## WMoSe4, sheet, +2% biaxial strain in its plane
DFT-r2SCAN results
calculated band gap: 1.36 eV

## MgGeN<sub>2</sub> (R-3m)
HSEsol results
calculated band gap: 3.39 eV
experimental value: MgGeN2 (Pna21): band gap = 4.28 eV (film, optical transmittance)

## ScNbO<sub>4</sub> (P-4m2), fixed YNbO<sub>4</sub> cell
HSEsol results
calculated band gap: 3.21 eV
experimental value: unstrained ScNbO4 (monoclinic wolframite-type, P2/c): band gap = 4.8 eV (powder, UV-vis diffuse reflectance)

## WMo (R3), -1.2% biaxial strain in the (10-10) plane
DFT-PBEsol results
calculated band gap: 0.00 eV

## Ti<sub>2</sub>V<sub>2</sub>Mn<sub>2</sub>FeCo (P4mm)
AM05 results
calculated band gap: 0.00 eV

## Mo4S4SeTe3 (P3m1), +3% shear strain between [11-20] and [1-100]
PBE+D3(BJ) results
calculated band gap: 0.00 eV

## Pr<sub>2</sub>CuO<sub>4</sub> (I4/mmm), shear strain of +2.4% between the [100] and [001] directions
DFT-PBEsol results
calculated band gap: 0.00 eV

## Rb2CdSeSO6 (R-3m)
DFT-HSE06 results
calculated band gap: 5.00 eV